Calculated properties

Q: What does SevenNet-0 (machine-learned potential) give for Si3C (P3m1) (remark: doubtful: it relaxed to a cell whose proportions differ from the given one's by over 8%)?
A: The V/N is 14.3 Å^3/atom.

Task: estimate the r2SCAN result for MnLi2N2 (P-3m1) (-0.75% axial strain in the [1-100] direction).
Answer: lowest zone-centre optic mode frequency (negative when imaginary) 326.3 cm-1

Task: estimate the PET-OMat-S (machine-learned potential) result for Co3Fe (Pmmm) (+1% axial strain in the [010] direction).
Answer: V/N 11.1 Å^3/atom

Q: What does SevenNet-0 (machine-learned potential) give for ThSbTe (P4/nmm) (-1% biaxial strain in the (100) plane)?
A: The V/N is 30.0 Å^3/atom.

Task: estimate the PBE+U result for Fe2Ag14O9 (P-3).
Answer: max. atomic spin moment ms 4.160 Bohr magnetons

In the lab, SnZnCu2Se4 (I-4) shows a formation enthalpy of -392 kJ/mol (calorimetry of direct synthesis from the elements).
Q: What does MACE-MPA-0 (machine-learned potential) give for kesterite-type SnZnCu2Se4?
A: The E_f is -0.40 eV/atom.

Task: estimate the MACE-MPA-0 (machine-learned potential) result for InAgTe2 (R3m).
Answer: lowest zone-centre optic mode frequency (negative when imaginary) 23.50 cm-1

Task: estimate the PET-OMat-S (machine-learned potential) result for Na4Cr4PAs3 (Pmm2).
Answer: bulk modulus K 42 GPa

Q: What does PBEsol give for Ni3Fe5 (C222) (-1% isotropic strain within the (001) plane)?
A: The largest Ni–ligand distance in the first coordination shell is 2.527 angstrom and the relative change in the (001) interplanar spacing is 0.770 %.

Q: What does MACE-MPA-0 (machine-learned potential) give for CuMg2O3 (P-3m1) (remark: without LO-TO splitting)?
A: The highest optical phonon frequency at Γ is 513 cm-1.

Task: estimate the PBE result for Ge3Si3N8 (P-6) (15 GPa).
Answer: lattice constant a 7.698 angstrom, c-axis length 2.956 angstrom, density 4.534 g cm⁻³, mean nearest-neighbour (NN) spacing 1.741 angstrom, d_min(Si–first shell) 1.709 angstrom and largest Si–ligand distance in the first coordination shell 1.729 angstrom

Q: What does HSE06@PBE give for GaInSe2 (R3m)?
A: The theoretical smallest valence-to-conduction band gap at the same k-point is 0.778 eV.

Q: What does PBE give for CoSb2 (Pnnm) (+1% uniaxial strain along [010])?
A: The D(E) averaged from about 0.2 eV below to about 0.2 eV above EF is 0.313 states/eV per atom.

Task: estimate the LDA result for a sheet of VSnSe4.
Answer: WF 5.61 eV

Task: estimate the LDA result for wurtzite ZnO (P63mc) ([11-20]–[0001] shear strain: +3%).
Answer: lowest zone-centre optic mode frequency (negative when imaginary) 94.29 cm-1

Task: estimate the MACE-MPA-0 (machine-learned potential) result for TaHfO4 (Cmmm).
Answer: V/N 12.4 Å^3/atom